Simulation summary

[r²SCAN] tetragonal Ba₂NbO₄ (#139): mean atomic volume = 16.1 Å³ per atom
[r²SCAN+rVV10] tetragonal Li₆MoN₄ (#137): theoretical energy band gap = 3.10 eV
[r²SCAN] rhombohedral Mg₃PbRh₄ (#166), (112̄0) face: E_vac − E_F = 4.28 eV
[r²SCAN] Li2CaSiSe4 (I-42m), (100) surface: ionisation energy = 6.33 eV
[PBEsol] orthorhombic IrSi: bulk elastic modulus = 234 GPa
[r²SCAN] orthorhombic GaSiTa₃ (#26): bulk elastic modulus = 211 GPa
[r²SCAN+rVV10] tetragonal GaSe₂Tl (#140): total magnetic moment per atom = 0.00 μB/atom
[r²SCAN] tetragonal Al₂MgN₄Si (#121), (110) face: surface formation energy = 2.37 J/m2
[r²SCAN+U] orthorhombic O₄Ti₂V (#20): mean atomic volume = 11.2 Å³ per atom
[r²SCAN, harmonic] cubic GeV₇ (#200): lowest zone-centre optical mode frequency calculated with r2SCAN (negative if imaginary) = 145 cm-1, highest q = 0 phonon frequency from the analytic part of the r2SCAN dynamical matrix = 323 cm-1, lowest r2SCAN vibrational frequency among modes that double the unit cell (negative for an imaginary mode) = 88 cm-1, softest unstable phonon frequency calculated with the r2SCAN functional (negative, or 0 if there is none) = 0 cm-1, highest lattice vibrational frequency from the r2SCAN meta-GGA = 323 cm-1, avg. phonon freq. (DFT, r2SCAN) = 221 cm-1
[r²SCAN] fergusonite LaNbO₄: bulk elastic modulus = 103 GPa [measured: bulk modulus 111 GPa (high-pressure study to 3.3 GPa)]
[r²SCAN] monoclinic In₂OTi₆ (#12), (110) face: E_vac − E_F = 4.26 eV
[r²SCAN] hexagonal P₂PtTh₂ (#194): formation enthalpy = -1.62 eV atom⁻¹
[r²SCAN+rVV10] rhombohedral ordered PbTe₀.₅Se₀.₅ (#166): total magnetic moment per atom = 0.00 μB/atom
[r²SCAN] Al3BC (P63/mmc), (10-11) surface: surface formation energy = 1.95 J/m2
[r²SCAN+rVV10] orthorhombic CsMnSe₃Sm (#63) (remark: 4f moments left out): largest atomic magnetic moment = 4.14 μ_B, saturation magnetisation μ_0M_s = 0.00 T, FM stabilisation energy against the most favourable competing order = -63 meV per magnetic atom
[the RPA on the bulk modulus (on r²SCAN's orbitals)] Sc3Ti5N8 (R-3m): RPA bulk modulus = 257 GPa
[r²SCAN] cubic Mg₃MnS₄ (#215), (110) face: surface formation energy = 0.67 J/m2
[r²SCAN+U] orthorhombic CoCu₂O₆Te (#24): ρ = 6.19 g/cm^3, E_hull (compound itself excluded from the hull) = 4 meV atom⁻¹
[r²SCAN] tetragonal F₆Tl₂V (#139) (remark: the magnetic order is undecided): total magnetic moment per atom = 0.11 μB/atom
[r²SCAN] monoclinic AlK₃O₃ (#12), (001) face: surface formation energy = 0.57 J/m2
[r²SCAN] Sc2OsAu (Fm-3m): formation enthalpy = -0.63 eV atom⁻¹
[r²SCAN] monoclinic Hf₂N₂Ti (#12), (010) face: E_vac − E_F = 3.39 eV
[r²SCAN] rhombohedral AsTe₂Ti₂ (#166): shear modulus μ = 20 GPa, elastic modulus = 51 GPa
[r²SCAN] Ni3C (R-3c): mean atomic volume = 9.6 Å³ per atom
[r²SCAN] orthorhombic LiNb₂O₅ (#63): ρ = 4.52 g/cm^3, E_hull (compound itself excluded from the hull) = 50 meV atom⁻¹, crystal binding energy relative to isolated atoms = 6.33 eV atom⁻¹, electronic DOS g(E_F) = 0.14 per eV per atom
[r²SCAN+rVV10] tetragonal ordered Mg₀.₂₅Cd₀.₅Zn₀.₂₅Te (#82), (001) face: surface formation energy = 0.55 J/m2
[PBEsol] monoclinic O₄PbZr (#13): mean atomic volume = 13.1 Å³ per atom
[r²SCAN+rVV10] orthorhombic ordered MgTe₀.₂₅Se₀.₇₅ (#31): ρ = 3.46 g/cm^3, E_hull (compound itself excluded from the hull) = 22 meV atom⁻¹, crystal binding energy relative to isolated atoms = 3.57 eV atom⁻¹
[the RPA on a reaction (on r²SCAN's orbitals, with some energies from r²SCAN)] rhombohedral H₈Mg₃Rb₂ (#166), reaction: emptying_H2 (remark: from its rivals): mean ΔE_RPA for complete H₂ loss = 1.08 eV per molecule
[derived from DFT (r²SCAN)] monoclinic Ag₂CdS₃SiTe (#8): r²SCAN bandgap before the G₀W₀ correction = 0.99 eV
[r²SCAN+rVV10] beta-InSe (#194), (0001) face: ionisation energy = 5.94 eV